## NaB15 (Imma)
HSE06+D3 results
calculated smallest direct gap: 0.45 eV

## perovskite erbium orthoferrite
revPBE results
enthalpy of formation: -2.29 eV/atom
observed: formation enthalpy -1397 kJ/mol (compiled experimental thermochemistry)

## Cs2HgSn3S8 (P212121, No. 19)
DFT-r2SCAN results
lattice constant a: 7.782 angstrom
lattice parameter b: 12.748 angstrom
cell parameter along the c axis: 18.138 angstrom
observed: a = 7.667, b = 12.341, c = 17.901 Å (293 K, diffraction, on the paper's own axes)

## Ta2NiS5 (Cmcm)
r²SCAN-L results
V/N: 20.7 Å3/atom

## CdI2-type magnesium iodide
MS2 results
V/N: 36.6 Å3/atom
observed: volume 34.18 Å³/atom (150 K, diffraction)

## PbCu2O2 (C2/c)
vdW-DF2 results
V/N: 17.4 Å3/atom
observed: volume 15.08 Å³/atom (diffraction)

## rutile titania (P42/mnm, No. 136)
BLYP results
shear modulus of a randomly oriented polycrystal: 108 GPa
effective isotropic Young modulus Y: 274 GPa
isotropic Poisson's ratio: 0.266
C11: 247 GPa
C12: 152 GPa
C13: 138 GPa
observed: shear modulus 109.48 GPa (rutile, single crystal, 298 K, Hill average from single-crystal constants, Brillouin scattering), Young's modulus 283 GPa (rutile, ceramic), Poisson's ratio 0.278 (rutile), C11 267.4 GPa (rutile, single crystal), C12 175 GPa (single crystal, 300 K), C13 149.57 GPa (rutile, single crystal, 298 K)

## orthorhombic tin(II) sulfide (Pnma, No. 62)
PET-MAD (a learned potential that was trained on r²SCAN), at its own relaxed structure and not DFT's results
enthalpy of formation: -0.48 eV/atom
observed: formation enthalpy -100 kJ/mol (298 K)